SevenNet-l3i5 (machine-learned potential) predicts that HfZr2SiO8 (Pmm2) has an atomic volume of 10.9 Å³ per atom.

MACE-MPA-0 (machine-learned potential) gives In<sub>3</sub>O<sub>4</sub> (Fd-3m, no. 227) an atomic volume of 14.9 Å³ per atom.

PBE+D3(BJ) predicts that Ga<sub>2</sub>Al<sub>2</sub>As<sub>3</sub>Bi (Pm, no. 6) (uniaxial strain ε = +1% along [100]) has an atomic volume of 25.1 Å³ per atom.

LDA predicts that greenockite (CdS) has an atomic volume of 24.4 Å³ per atom. As measured, it has a volume of 25.12 Å³/atom (diffraction).

PBE predicts that YAlO<sub>3</sub> (C2/m, no. 12) has an atomic volume of 12.1 Å³ per atom. As measured, YAlO3 (P63/mmc) has a volume of 12.34 Å³/atom (diffraction).

optB88-vdW gives 1T-HfSe<sub>2</sub> an atomic volume of 25.7 Å³ per atom.

SevenNet-0+D3(BJ) (machine-learned potential) gives HfZrO4 (P-4m2) (+1.5% biaxial strain in the (001) plane) an atomic volume of 11.5 Å³ per atom.

PBE gives B1 PbTe an atomic volume of 35.2 Å³ per atom. As measured, it has a volume of 33.36 Å³/atom (120 K, diffraction).

PBE gives Cr<sub>2</sub>F<sub>5</sub> (C2/c, no. 15) an atomic volume of 13.1 Å³ per atom. Measurements on it find a volume of 12.85 Å³/atom (diffraction).

r2SCAN gives MoAs (P63/mmc) an atomic volume of 16.2 Å³ per atom.

PET-MAD-S 1.6 (machine-learned potential) predicts that GaAl<sub>3</sub>PAs<sub>3</sub> (R3m, no. 160) ((0001)-plane biaxial strain: +1%) has an atomic volume of 22.6 Å³ per atom.

MS2 predicts that wurtzite GaN (P6<sub>3</sub>mc, no. 186) has an atomic volume of 11.2 Å³ per atom. In the lab, it shows a volume of 11.52 Å³/atom (diffraction).